DFT results

With DFT-PBEsol, we obtain for a tungsten atom occupying a molybdenum lattice site (WMo) (site 1 of 2) in Mo3TaN4 (C2/m) (8.33% W doping) an a-axis length of 12.39 Å, a b of 2.862 Å, a unit-cell parameter c of 4.915 Å, an average of the 6 shortest interatomic distances from the doping site of 2.169 Å and a relative variation of the volume per atom of 0.076 %.
Calculations on GaInSc2N4 (I4/mmm) with DFT-PBE yield an a-axis length of 4.518 Å and a unit-cell parameter c of 9.018 Å.
In the lab, Ga2CdSe4 (I-4) shows a = 5.743, c = 10.73 Å (defect chalcopyrite, 298 K). Calculations on defect chalcopyrite Ga2CdSe4 with DFT-PBE yield an a-axis length of 5.869 Å and a unit-cell parameter c of 10.98 Å.
With DFT-PBEsol, we obtain for Mg3NH3 (Pm-3m) an a-axis length of 4.189 Å.
With DFT-PBEsol, we obtain for InPdLi2 (F-43m) an a-axis length of 6.305 Å, a D_calc of 6.232 g cm⁻³, a mean nearest-neighbor separation of 2.730 Å and a closest atom–atom distance of 2.730 Å.
With DFT-PBEsol, we obtain for cubic BiNa3 an a-axis length of 7.599 Å.
With DFT (r2SCAN), we obtain for NbTa5 (P2/m) an a-axis length of 2.859 Å, a b of 4.675 Å, a unit-cell parameter c of 8.119 Å, a D_calc of 15.27 g cm⁻³, a mean nearest-neighbor separation of 2.849 Å and an average nearest-neighbor distance around Nb (CN = 8) of 2.853 Å.
With DFT (LDA), we obtain for C substituting for P (next to 3 Mn and 6 Ni) in MnNiP (P-62m) (1 in 9) an a-axis length of 5.709 Å, a unit-cell parameter c of 3.302 Å, an average of the 9 shortest interatomic distances from the doping site of 2.147 Å and a relative variation of the volume per atom of -2.521 %.
With PBE+D3(BJ), we obtain for a chlorine atom occupying a sulfur lattice site (ClS) (next to 3 Zr) in WZrS2Se2 (P3m1) (12.5% Cl doping) an a-axis length of 3.382 Å, a unit-cell parameter c of 12.44 Å, an average of the 3 shortest interatomic distances from the doping site of 2.612 Å and a relative variation of the volume per atom of 0.031 %.
With DFT-PBEsol, we obtain for CuCoSi2 (Pmc2_1) an a-axis length of 3.364 Å, a b of 5.621 Å and a unit-cell parameter c of 5.141 Å.
Calculations on a nitrogen atom occupying an oxygen lattice site (NO) (next to 1 Cd, 1 Mg and 2 Zn) in ZnCdMgO3 (Cmc2_1) (8.33% N doping) with DFT-PBE yield an a-axis length of 3.418 Å, a b of 18.21 Å, a unit-cell parameter c of 5.262 Å, an average of the 4 shortest interatomic distances from the doping site of 2.079 Å and a relative variation of the volume per atom of 0.165 %.
When TaPbS2 (P63/mmc) is measured, a = 3.32 Å (hexagonal). With DFT-PBEsol, we obtain for TaPbS2 (P63/mmc) an a-axis length of 3.321 Å and a unit-cell parameter c of 17.75 Å.
Calculations on CSi11 (Pmm2) with DFT (r2SCAN) yield an a-axis length of 3.709 Å, a b of 11.24 Å, a unit-cell parameter c of 5.245 Å, a D_calc of 2.438 g cm⁻³, a mean nearest-neighbor separation of 2.203 Å and an average nearest-neighbor distance around C (CN = 4) of 2.030 Å.
Calculations on a silicon atom occupying an aluminum lattice site (SiAl) in AlGaAg2O4 (P-3m1) (site fraction 1/4) with DFT-PBE yield an a-axis length of 2.954 Å, a unit-cell parameter c of 12.68 Å, an average of the 6 shortest interatomic distances from the doping site of 1.860 Å and a relative variation of the volume per atom of 0.388 %.
Calculations on Pb2SeS (C2/m) with DFT-PBEsol yield an a-axis length of 7.353 Å, a b of 4.246 Å, a unit-cell parameter c of 7.353 Å, a D_calc of 8.063 g cm⁻³, a mean nearest-neighbor separation of 2.983 Å and an average nearest-neighbor distance around Se (CN = 6) of 3.042 Å.
Calculations on an oxygen atom occupying a nitrogen lattice site (ON) in Ge3N4 (I-43d) (12.5% O doping) with DFT-PBEsol yield an a-axis length of 6.885 Å, an average of the 3 shortest interatomic distances from the doping site of 1.929 Å and a relative variation of the volume per atom of 3.430 %.
Experimentally, Ca3GeO (Pm-3m) has a = 4.728 Å (diffraction). With DFT-PBE, we obtain for cubic antiperovskite Ca3GeO (Pm-3m) an a-axis length of 4.736 Å, a D_calc of 3.265 g cm⁻³, a mean nearest-neighbor separation of 2.564 Å and an average nearest-neighbor distance around O (CN = 6) of 2.368 Å.
Calculations on Zn4CdS3Se2 (Cm) with DFT (LDA) yield an a-axis length of 6.721 Å, a b of 3.889 Å, a unit-cell parameter c of 16.15 Å, a D_calc of 4.990 g cm⁻³, a mean nearest-neighbor separation of 2.352 Å and an average nearest-neighbor distance around S (CN = 4) of 2.378 Å.
With DFT-PBE, we obtain for a fluorine atom occupying a carbon lattice site (FC) in ordered Hf0.5Zr0.5C (R-3m) (7.14% F doping) an a-axis length of 3.317 Å, a unit-cell parameter c of 16.27 Å, an average of the 6 shortest interatomic distances from the doping site of 2.482 Å and a relative variation of the volume per atom of 0.878 %.
With PBE+D3(BJ), we obtain for a bismuth atom occupying a selenium lattice site (BiSe) (site 1 of 2) in ε-InSe (P-6m2) (25% Bi doping) an a-axis length of 3.990 Å, a unit-cell parameter c of 17.33 Å, an average of the 3 shortest interatomic distances from the doping site of 2.992 Å and a relative variation of the volume per atom of 2.850 %.
Calculations on Si substituting for Ge in Li4Ag2ZnGe (R3m) (1 in 4) with DFT-PBEsol yield an a-axis length of 4.362 Å, a unit-cell parameter c of 21.37 Å, an average of the 8 shortest interatomic distances from the doping site of 2.630 Å and a relative variation of the volume per atom of -0.718 %.
Calculations on Ga substituting for Sn in α-SnS (Pnma) (6.25% Ga) with rev-vdW-DF2 yield an a-axis length of 11.28 Å, a b of 3.980 Å, a unit-cell parameter c of 4.327 Å, an average of the 3 shortest interatomic distances from the doping site of 2.465 Å and a relative variation of the volume per atom of -1.437 %.
Calculations on NiCoFe (I4mm) with DFT-PBEsol yield an a-axis length of 2.454 Å and a unit-cell parameter c of 10.62 Å.
Calculations on ordered AlP0.5As0.5 (R3m) (-1% biaxial epitaxial strain on (0001), i.e. {111} referred to the cubic parent cell) with DFT-PBEsol yield an a-axis length of 3.902 Å and a unit-cell parameter c of 19.42 Å.
Calculations on AlSb (Cmc21) (under +1.2% of biaxial strain in the (11-20) plane) with DFT-PBE yield an a-axis length of 4.364 Å, a b of 7.702 Å and a unit-cell parameter c of 7.320 Å.
With DFT (r2SCAN), we obtain for ordered BeTe0.75Se0.25 (P-43m) an a-axis length of 5.543 Å.
Calculations on Pb substituting for Hg in CsCl-type LiHg (Pm-3m) (1 in 16) with DFT (r2SCAN) yield an a-axis length of 3.313 Å, an average of the 8 shortest interatomic distances from the doping site of 2.911 Å and a relative variation of the volume per atom of 1.869 %.
With DFT (r2SCAN), we obtain for ordered Ga0.2Al0.8Sb (Imm2) an a-axis length of 4.372 Å, a b of 21.81 Å, a unit-cell parameter c of 6.157 Å, a D_calc of 4.449 g cm⁻³, a mean nearest-neighbor separation of 2.668 Å and a closest atom–atom distance of 2.660 Å.
Calculations on a potassium atom occupying a barium lattice site (KBa) in SnTiSrBaO6 (F-43m) (site fraction 1/4) with DFT (LDA) yield an a-axis length of 7.933 Å, an average of the 12 shortest interatomic distances from the doping site of 2.831 Å and a relative variation of the volume per atom of -0.517 %.
Calculations on a bismuth atom occupying a silicon lattice site (BiSi) (11-fold site) in Al2Fe3Si3 (P-1) (site fraction 1/12) with DFT-PBEsol yield an a-axis length of 4.634 Å, a b of 6.329 Å, a unit-cell parameter c of 7.524 Å, an average of the 11 shortest interatomic distances from the doping site of 2.673 Å and a relative variation of the volume per atom of 4.195 %.
Calculations on ordered W0.5Mo0.5Ge (P-3m1) with DFT-PBEsol yield an a-axis length of 3.142 Å, a unit-cell parameter c of 7.265 Å, a D_calc of 11.36 g cm⁻³, a mean nearest-neighbor separation of 2.561 Å and a closest atom–atom distance of 2.556 Å.
Calculations on Ga2InP2Sb (P3m1) with DFT-PBEsol yield an a-axis length of 4.063 Å and a unit-cell parameter c of 10.28 Å.